## tetragonal HfMnGa (space group #107)
PBEsol results
Hill-averaged shear modulus G<sub>H</sub>: 70.83 GPa
VRH-averaged elastic modulus E: 185.3 GPa
stiffness matrix element C11: 250.6 GPa
stiffness matrix element C12: 106.8 GPa
stiffness matrix element C13: 130.4 GPa
stiffness matrix element C33: 212.4 GPa

## RuLaBa₂O₆ (space group R-3), +0.75% biaxial strain parallel to (0001)
HSE06 results
remark: not the ground state
net spin moment: 0.3 μB/atom

## rhombohedral Ba<sub>2</sub>Zn<sub>3</sub>Ag (space group #166)
SevenNet-l3i5 (machine-learned potential) results
remark: without LO-TO splitting
highest-frequency Γ mode without LO–TO splitting: 97 cm⁻¹

## CaMgCu (space group I4mm)
SCAN results
remark: doubtful
electronic density of states near the Fermi level (within about 0.2 eV): 0.528 states/eV per atom

## orthorhombic WNi<sub>2</sub> (space group #71), (001)-plane biaxial strain: +2%, cell clamped out of plane
HSE06 results
electronic density of states near the Fermi level (within about 0.2 eV): 0.418 states/eV per atom
⟨v<sub>F</sub>⟩: 6.067 10⁵ m/s
strain-induced change in total energy: 18.61 meV per atom
average in-plane stress (tensile positive): 11.85 GPa

## tetragonal Ba<sub>2</sub>CaLaSb<sub>2</sub> (space group #115)
PBEsol results
lowest ω<sub>opt</sub>(Γ) (< 0 if imaginary): 24.97 cm⁻¹

## CaAl2Si2-type BaMg<sub>2</sub>As<sub>2</sub> (space group #164)
PBEsol on HSE06 bands + SOC results
isotropically averaged electron mobility μ<sub>e</sub> at room temperature: 77.34 cm²/(V s)
basal-plane electron mobility at room temperature: 99.66 cm²/(V s)
electron mobility (∥ c, 300 K): 32.69 cm²/(V s)
directionally averaged hole mobility at room temperature: 69.52 cm²/(V s)
hole mobility in the ab plane at room temperature: 78.33 cm²/(V s)
hole mobility along the c axis at room temperature: 51.91 cm²/(V s)

## monoclinic Cu<sub>2</sub>InGaSe<sub>2</sub>Te<sub>2</sub> (space group #5)
r²SCAN results
remark: without LO-TO splitting
highest-frequency Γ mode without LO–TO splitting: 211 cm⁻¹

## MgCd4S5 (space group R3m), -1.2% biaxial strain in the (11-20) plane
r²SCAN results
strain-induced change in total energy: 1.972 meV per atom
average in-plane stress (tensile positive): -1.057 GPa

## trigonal LaHfNbO<sub>6</sub> (space group #163)
HSE06 results
computed E<sub>g</sub>: 5.4 eV

## α-quartz silica (space group #152)
GW (G₀W₀@PBEsol) results
computed minimum direct band gap: 9.181 eV
lab value: SiO2 (P42/mnm): optical gap = 8.75 eV (single crystal, 290 K, optical absorption threshold)

## tetragonal CaCo<sub>2</sub>B<sub>2</sub>O (space group #139)
WC results
computed E<sub>g</sub>: 0.0 eV

## tetragonal HfTa<sub>3</sub>Ga<sub>4</sub>Sb<sub>4</sub> (space group #107)
r²SCAN+rVV10 results
computed E<sub>g</sub>: 0.0 eV

## cubic Sc<sub>6</sub>Ga<sub>2</sub>N (space group #225)
PET-OMAD-S (machine-learned potential) results
atomic volume: 18 Å³ per atom

## t-selenium, -1% biaxial strain parallel to (10-10)
r²SCAN+D3(BJ) results
lowest ω<sub>opt</sub>(Γ) (< 0 if imaginary): 108.1 cm⁻¹
κ<sub>l</sub>,avg (300 K): 1.936 W/m·K
phonon thermal conductivity perpendicular to the c-axis at room temperature: 0.809 W/m·K
κ<sub>L</sub> along the c axis at room temperature: 4.189 W/m·K
orientation-averaged phonon thermal conductivity at room temperature for isotopically pure material: 1.969 W/m·K
lab value: unstrained Se (P3121): thermal conductivity = 2 W/(m K) (298 K); unstrained Se (gray (trigonal), P3121): thermal conductivity = 4.52 W/(m K) (along c, 298 K); unstrained Se (gray, P3121): thermal conductivity = 1.31 W/(m K) (in the basal plane, 300 K)

## In4Sb2S3 (space group P-3m1)
rVV10 results
formation energy from the elements: -0.3 eV per atom